PBE+D3(BJ) gives In4Se3S [C2/m] a lattice parameter a of 33.84 angstrom, a b of 3.984 angstrom, a unit-cell edge length c of 6.892 angstrom, a D_calc of 5.312 g/cc, a mean nearest-neighbor separation of 2.608 angstrom and a β (conventional cell) of 101.5 °.
r²SCAN predicts that body-centered tetragonal In (0 0 1) (20.2 Å thick layer) has a calculated band-gap energy of 0.00 eV. Experiment gives bulk In (I4/mmm) a band gap of 0 eV (a metal, no gap).
GGA-PBEsol gives the neutral antimony vacancy (V_{Sb}) (site 2 of 3) in a sheet of Sb3GaSe4Te2 (20-atom supercell) (remark: doubtful) a WF of 5.26 eV.
LAK gives wurtzite CdSe (10-10) [No. 186] (14.8 Å thick layer) a conduction band minimum below the vacuum level of 4.15 eV. Measurements on CdSe (hexagonal, P63mc) find an electron affinity of 4.95 eV.
r²SCAN predicts that the (010) surface of In3Al2P2As3 [Cm] (6.2 Å film) has a mean nearest-neighbor separation of 2.438 angstrom, a slab thickness between the outermost nuclei of 4.785 angstrom and a shortest interatomic distance of 2.312 angstrom.
GGA-PBEsol gives neutral oxygen at an interstitial site (O_{i}) in rock-salt ZrN (32-atom supercell) a density of states within about 0.4 eV of the Fermi energy of 0.330 states/eV per atom.
PW91 predicts that CaY2Te3Se [Pm] (remark: doubtful: it includes the strain energy of another functional's geometry) has a mixing energy relative to CaY2Te4 and CaY2Se4 in the P2/m structure of 7.917 meV atom⁻¹.
r²SCAN predicts that Cd2SeTe (11-20) [No. 156] (6.7 Å thick layer) has a conduction band minimum below the vacuum level of 3.76 eV.
LDA gives an isolated sheet of Hf4Se3S5 [No. 8] (1L) an ionization potential of 6.09 eV.
r²SCAN gives the neutral silicon vacancy (V_{Si}) (site 2 of 2) in GeSi5N8 [No. 82] (28-atom supercell) a total spin moment m_s of the cell of 4 μB.
revPBE+D3(BJ) gives SrAgAs [No. 194] (remark: doubtful: it includes the strain energy of another functional's geometry) an enthalpy of formation of -0.74 eV/atom.
GGA-PBEsol predicts that the (100) surface of Ag2InGaSe4 [I-4] (12.0 Å film) has a surface formation energy of 0.59 J m⁻².
GGA-PBEsol predicts that the (10-11) surface of Ge3Si [R-3m] (10.3 Å film, hydrogen-capped) has an ionization potential of 4.53 eV.
GGA-PBEsol predicts that Pb3C2Ge [No. 156] has a density of states within about 0.2 eV of the Fermi energy of 0.218 states/eV per atom.
MACE-MPA-0 (machine-learned potential) gives HfTiO4 [No. 13] an enthalpy of formation of -3.46 eV/atom. Experimentally, HfTiO4 (orthorhombic alpha-PbO2 type, disordered, Pbcn) has a formation enthalpy of -2034 kJ/mol, or -3.513 eV/atom (powder, 298 K, oxide-melt solution calorimetry with tabulated oxide enthalpies).
HSE06@PBE gives AlBN2 (0 1 0) [No. 8] (6.7 Å thick layer) a calculated band-gap energy of 3.38 eV.